Simulation summary

Compound	Space group	Case	measured	Functional	Remark	Result
KLi2LuSb2	P-3m1	-	-	optB88-vdW	-	calculated widest DOS gap near the Fermi level E<sub>F</sub> 0.655 eV; calculated E<sub>LUMO</sub> − E<sub>HOMO</sub> 0.655 eV
β-MoSi<sub>2</sub>	P6<sub>2</sub>22, hexagonal	Ti<sub>Si</sub> defect, 1-in-18 replacement	-	HSE06	doubtful: the cell isn't fully relaxed	calculated widest DOS gap near the Fermi level E<sub>F</sub> 0.271 eV; calculated E<sub>LUMO</sub> − E<sub>HOMO</sub> 0.271 eV
cubic CsCdCl<sub>3</sub>	Pm-3m, cubic	-	CsCdCl3 (P63/mmc): optical gap 4.75 eV (optical absorption)	HSE06	-	calculated widest DOS gap near the Fermi level E<sub>F</sub> 3.102 eV; calculated E<sub>LUMO</sub> − E<sub>HOMO</sub> 3.102 eV
2H-barium nickelate	-	Pt replacing Ni, 1 in 6	-	GGA-PBEsol	-	calculated widest DOS gap near the Fermi level E<sub>F</sub> 0.939 eV; calculated E<sub>LUMO</sub> − E<sub>HOMO</sub> 0.939 eV
CaWO<sub>4</sub>	P2/c, monoclinic	neutral V<sub>O</sub> defect (4-fold site), calculated in a cell of 24 atoms	-	DD-r²SCANH	doubtful	calculated widest DOS gap near the Fermi level E<sub>F</sub> 3.099 eV
NiWO4	P2/c	-	band gap 3.0 eV (monoclinic wolframite, powder, 300 K, optical absorption), ordered moment 2.25 μB (for Ni, by neutron diffraction, on a single crystal)	HISS	not the ground state	calculated widest DOS gap near the Fermi level E<sub>F</sub> 4.301 eV; calculated E<sub>LUMO</sub> − E<sub>HOMO</sub> 4.301 eV; largest local magnetic moment (spin contribution) 1.774 μ_B
InGa<sub>3</sub>P<sub>2</sub>Sb<sub>2</sub>	P-4m2, tetragonal	-	-	PBE0-1/3	-	calculated widest DOS gap near the Fermi level E<sub>F</sub> 1.938 eV; calculated E<sub>LUMO</sub> − E<sub>HOMO</sub> 1.938 eV
Ag2ZnGeS4	Pmn21	Hg substituting for Zn, 1 in 4	undoped Ag2ZnGeS4 (tetragonal, I-42m): band gap 2.5 eV	r²SCAN+SOC	-	calculated widest DOS gap near the Fermi level E<sub>F</sub> 1.063 eV; calculated E<sub>LUMO</sub> − E<sub>HOMO</sub> 1.063 eV
SrCaPI	R3m	Cd substituting for Ca, 1 in 7	-	r²SCAN	-	calculated widest DOS gap near the Fermi level E<sub>F</sub> 1.946 eV; calculated E<sub>LUMO</sub> − E<sub>HOMO</sub> 1.946 eV
GeSi<sub>11</sub>	C222, orthorhombic	-	-	r²SCAN+rVV10	-	calculated widest DOS gap near the Fermi level E<sub>F</sub> 0.718 eV; calculated E<sub>LUMO</sub> − E<sub>HOMO</sub> 0.718 eV
MgNb<sub>4</sub>O<sub>10</sub>	P1, triclinic	-	-	HSE06	-	calculated widest DOS gap near the Fermi level E<sub>F</sub> 2.689 eV; calculated E<sub>LUMO</sub> − E<sub>HOMO</sub> 1.282 eV
Mg<sub>2</sub>Cd<sub>6</sub>S<sub>3</sub>Se<sub>5</sub>	Cm, monoclinic	-	-	HSE06	-	calculated widest DOS gap near the Fermi level E<sub>F</sub> 1.964 eV; calculated E<sub>LUMO</sub> − E<sub>HOMO</sub> 1.964 eV